zinc blende GaAs
functional: DFT (PBEsol)
remark: without LO-TO splitting
top zone-centre optical mode: 264 1/cm
experiment: highest zone-centre phonon = 269.1 cm⁻¹ (polycrystal, 295 K, micro-Raman)

LuI2 (#225)
functional: PET-OMAD-S (machine-learned potential)
atomic volume: 33.4 Å³/atom

In5Ga3P3Sb5 (Pm), +2.4% biaxial strain in the (100) plane
functional: DFT (PBEsol)
atomic volume: 29.5 Å³/atom

LaBi2FeO6 (R3)
functional: DFT (PBE)
remark: doubtful
harmonic mean of the directional hole effective masses: 1.993 mₑ

Sn2SSe (#156)
functional: WC
atomic volume: 26.7 Å³/atom

BaSrTi2O6 (#123), in the BaSrZr2O6 lattice
functional: DFT (PBE)
calculated lowest direct band-gap energy E_dir: 1.734 eV
experiment: BaSrTi2O6 (alloy, Pm-3m): smallest direct gap = 3.96 eV (film, optical transmittance)

HfMoN2 (#187)
functional: DFT (PBE)
atomic volume: 10.9 Å³/atom

ZrAl2Sn (Pmm2), +2% uniaxial strain along [100], other dimensions held
functional: WC
remark: doubtful
Fermi-surface average of vF: 4.700 10⁵ m/s

AgF (#225), in the NaF lattice
functional: DFT (PBE)
Fermi-surface average of vF: 2.242 10⁵ m/s

K2BiPb3 (#166)
functional: DFT (r2SCAN)
formation energy per atom: -0.32 eV per atom

VOSe (#65), [100] axis strained uniaxially by -1.2%
functional: DFT (PBEsol)
atomic volume: 13.8 Å³/atom

MgZn4O5 (#156), (0001)-plane biaxial strain: -1%
functional: DFT (PBEsol)
calculated lowest direct band-gap energy E_dir: 0.896 eV
experiment: Zn0.8Mg0.2O (alloy, Fm-3m): smallest direct gap = 4.73 eV (film, abstract says band gap)

Ga7AlSb8 (#25), ε_biax = -2.4% in the (001) plane, all other strains zero
functional: PET-MAD-S 1.6 (machine-learned potential)
E(ε) − E(0): 12.22 meV/atom
mean in-plane stress (negative in compression): -2.979 GPa

In6N5P (P3m1), +0.8% biaxial strain in the (0001) plane
functional: DFT (LDA)
density of electronic states g(E) within roughly 0.4 eV on either side of the Fermi level: 0.065 states/eV per atom

spinel Ge2SiN4
functional: DFT (PBEsol)
Voigt–Reuss–Hill shear modulus: 196.1 GPa
polycrystalline Young's modulus (Hill): 470.3 GPa
elastic modulus C11: 440.7 GPa
elastic modulus C12: 170.8 GPa
elastic modulus C44: 251.8 GPa

LiFePO4 (I-4), spins ferromagnetic
functional: DFT (PBE)
net spin moment: 0.57 Bohr magnetons per atom
experiment: LiFePO4 (orthorhombic olivine, Pnma): saturation moment per atom = 0.6286 μB (single crystal, in a saturating field, 5 K, pulsed-field magnetization)

NaLiNb2O6 (R3), +3% uniaxial strain along [0001]
functional: DFT (LDA)
calculated lowest direct band-gap energy E_dir: 3.189 eV

K2TaNbO6 (#6)
functional: DFT (PBEsol)
shortest O–X distance (X in the first shell): 1.886 angstrom
longest O–X distance (X = first-shell neighbor): 2.120 angstrom

MgSc2SiO6 (P-6m2)
functional: hybrid DFT (HSE06)
calculated bandgap: 3.37 eV

ScInN2 (#166)
functional: DFT (r2SCAN)
elastic modulus C13: 98.46 GPa
elastic modulus C33: 379.2 GPa
elastic modulus C44: 91.85 GPa

L10 PtNi (P4/mmm), at 16 GPa
functional: DFT (PBEsol)
density of electronic states g(E) within roughly 0.2 eV on either side of the Fermi level: 1.744 states/eV per atom

GaS, sheet, on the lattice of GaSe
functional: DFT (PBE)
ionization potential (IP): 6.03 eV

LiAgCuTe2 (#12)
functional: DFT (LDA)
calculated bandgap: 0.00 eV

TiSiC2 (P63mc), +0.8% biaxial strain in the (11-20) plane
functional: DFT (PBE)
remark: without LO-TO splitting
top zone-centre optical mode: 767 1/cm

Cd2MgWO6 (#87)
functional: LDA+U
lowest Γ-point phonon frequency excluding acoustic modes (imaginary reported as negative): -190.5 1/cm

MoSeTe, ultrathin sheet, uniaxial strain of +0.75% in the sheet plane, transverse to the shortest primitive vector
functional: DFT (PBE)
remark: without LO-TO splitting
top zone-centre optical mode: 314 1/cm

CuHgI4 (P-4m2)
functional: DFT (LDA)
remark: doubtful: it includes the strain energy of another functional's geometry
formation energy per atom: -0.48 eV per atom

ZnGa6SiN8 (#6)
functional: WC
calculated bandgap: 1.68 eV

Zn2InAl3O8 (R-3m), at 4 GPa
functional: hybrid DFT (HSE06)
calculated bandgap: 4.68 eV

fluorite CdF2, at a pressure of 12 GPa
functional: DFT (PBEsol)
electron band mass: 0.38 mₑ
experiment: CdF2 (Fm-3m) at ambient pressure: electron mass = 0.4 m_e

A15 Ti3Au, (001)-plane biaxial strain: +1%
functional: EAM (force field)
E(ε) − E(0): 2.389 meV/atom
mean in-plane stress (negative in compression): 2.041 GPa

Sn2Si4C5Ge (#156)
functional: rev-vdW-DF2
a-axis lattice constant: 3.173 angstrom
lattice parameter c: 19.19 angstrom
theoretical density: 4.787 g/cm³
mean nearest-neighbour (NN) spacing: 1.995 angstrom